With PET-OMat-S (machine-learned potential), we obtain for YSc4N5 (space group I4/mmm) a volume of 12.2 Å^3/atom.
With DFT (r2SCAN), we obtain for Ta2O5 (space group Cmmm) (biaxial ε∥ = +0.75%, (001) plane) a computed direct band gap of 3.334 eV. Experiment gives unstrained Ta2O5 (Amm2) a band gap of 4.0 eV (powder, diffuse reflectance).
With DFT (PBEsol), we obtain for ordered Ta0.5Nb0.5Ir (space group P4/mmm) (ε_biax = +1.6% in the (001) plane, all other strains zero) an average nearest-neighbour interatomic distance of 2.803 Å, a shortest Ta nearest-neighbour distance of 2.798 Å and a longest Ta–X distance (X = first-shell neighbor) of 2.893 Å.
With DFT (PBE), we obtain for Ca2PbSnO6 (space group C2/m) an average Ca-site bond length (12 nearest neighbors) of 2.929 Å.
Calculations on 21R-SiC (ε_biax = +2% in the (0001) plane, all other strains zero) with DFT (PBEsol) yield a hole effective mass (harmonic mean over directions) of 0.500 m0, an energy difference ΔE with respect to the unstrained lattice of 14.88 meV/atom and a direction-averaged in-plane stress σip (positive for tension) of 11.11 GPa. In the lab, unstrained SiC (6H, P63mc) shows a hole mass of 1 m_e (single overall value).
With DFT (PBE), we obtain for Ba2ZrNbO6 (space group Fm-3m) (remark: without LO-TO splitting) a top zone-centre optical mode of 720 cm⁻¹.
With DFT (PBE), we obtain for WGeSi (space group I4mm) a density of states within about 0.2 eV of the Fermi energy of 0.177 states/eV per atom, a ⟨vF⟩ of 4.725 10⁵ m/s, a shear modulus (VRH average) of 154.9 GPa, an E_VRH of 366.8 GPa, an elastic stiffness constant C11 of 357.8 GPa and an elastic stiffness constant C12 of 122.3 GPa.
With MACE-MPA-0+D3(BJ) (machine-learned potential), we obtain for BiSbTe3 (space group R3m) (shear strain of +6.75% between the [11-20] and [1-100] directions) an energy difference ΔE with respect to the unstrained lattice of 10.33 meV/atom and a τ_shear of 1.487 GPa.
Calculations on WTiO4 (space group Cmmm) (+1% axial strain in the [001] direction) with MACE-MPA-0 (machine-learned potential) (remark: doubtful: it relaxed to a cell whose proportions differ from the given one's by over 8%) yield an energy difference ΔE with respect to the unstrained lattice of 0.766 meV/atom and a stress along the uniaxial loading direction (positive for tension) of 2.107 GPa.
Calculations on CePbCuO4 (space group I4mm) with LAK yield a density of states within about 0.2 eV of the Fermi energy of 0.114 states/eV per atom.
Calculations on ordered LuIn0.5Ga0.5O3 (space group P-6m2) with MACE-MPA-0 (machine-learned potential) yield a bulk elastic modulus of 158 GPa.
With PBE+D3(BJ), we obtain for CdIn2Se4 (space group I-42m) (at 3 GPa) a computed E_gap of 0.72 eV. Measurements on CdIn2Se4 (α, P-42m) at ambient pressure find a band gap of 1.51 eV (indirect, absorption edge).
With PET-OMat-S (machine-learned potential), we obtain for BeCd3Hg3S7 (space group R3m) (remark: without LO-TO splitting) a top zone-centre optical mode of 593 cm⁻¹.
Calculations on a freestanding sheet of BiNbSe4 with DFT-LDA yield a work function Φ of 5.75 eV.
Calculations on In4GaAlN6 (space group Cm) (-3.6% axial strain in the [100] direction) with DFT (PBEsol) yield a computed E_gap of 0.51 eV.
Calculations on KCuVN2 (space group P-4m2) (-2% axial strain in the [110] direction) with DFT (PBEsol) yield a strain averaged over the two transverse directions of 0.239 %.